Simulation summary

crystal & space group & system & functional & remark & result & experimental value \\
\hline
BiSbSTe$_{2}$ & R3m, rhombohedral & - & PBE+D3(BJ) & - & conduction-band effective mass 0.18 mₑ & - \\
potassium mercury phosphide K$_{4}$HgP$_{2}$ & R-3m, rhombohedral & - & r²SCAN & - & calculated largest gap near E$_{F}$ 1.294 eV; calculated energy of the lowest unoccupied state relative to the highest occupied state 1.294 eV & - \\
Hf$_{2}$Ti$_{6}$CN$_{7}$ & I4/mmm, tetragonal & neutral hafnium vacancy, 32-atom supercell, referenced to the pure elements & DFT-LDA & doubtful: it includes the strain energy of another functional's geometry & defect formation enthalpy ΔH$_{f}$ 5.54 eV & - \\
ordered Cd$_{0.5}$Zn$_{0.5}$S$_{0.5}$Se$_{0.5}$ & P3m1, trigonal & copper incorporated on the zinc sublattice, 1 of 9 replaced & r²SCAN & - & calculated largest gap near E$_{F}$ 1.132 eV; calculated energy of the lowest unoccupied state relative to the highest occupied state 0.000 eV & Cd0.5Zn0.5S0.5Se0.5 (wurtzite, P63mc): band gap 2.45 eV (film, 300 K, optical transmission) \\
Pt2Mo-type VNi$_{2}$(0 0 1) slab & - & 11.3 Å slab & GGA-PBE & doubtful: it includes the strain energy of another functional's geometry & surface energy σ 2.67 J/m2 & - \\
SbOBr & - & sheet & r²SCAN & - & maximum phonon frequency at Γ (simulation cell) 540.2 cm⁻¹ & - \\
Cr$_{3}$TaCN$_{3}$(11-20) slab & P3m1, trigonal & 5.5 Å slab & GGA-PBEsol & doubtful & surface energy σ 2.54 J/m2 & - \\
epsilon-indium sulfide & - & germanium incorporated on the indium sublattice, 1 of 12 replaced & DFT-LDA & doubtful: the moment doesn't fit the electron count, so bands are partly filled on this k-mesh & total spin moment m$_{s}$ of the cell 0.879 Bohr magnetons; largest local spin magnetic moment μ$_{spin}$ 0.158 Bohr magnetons & - \\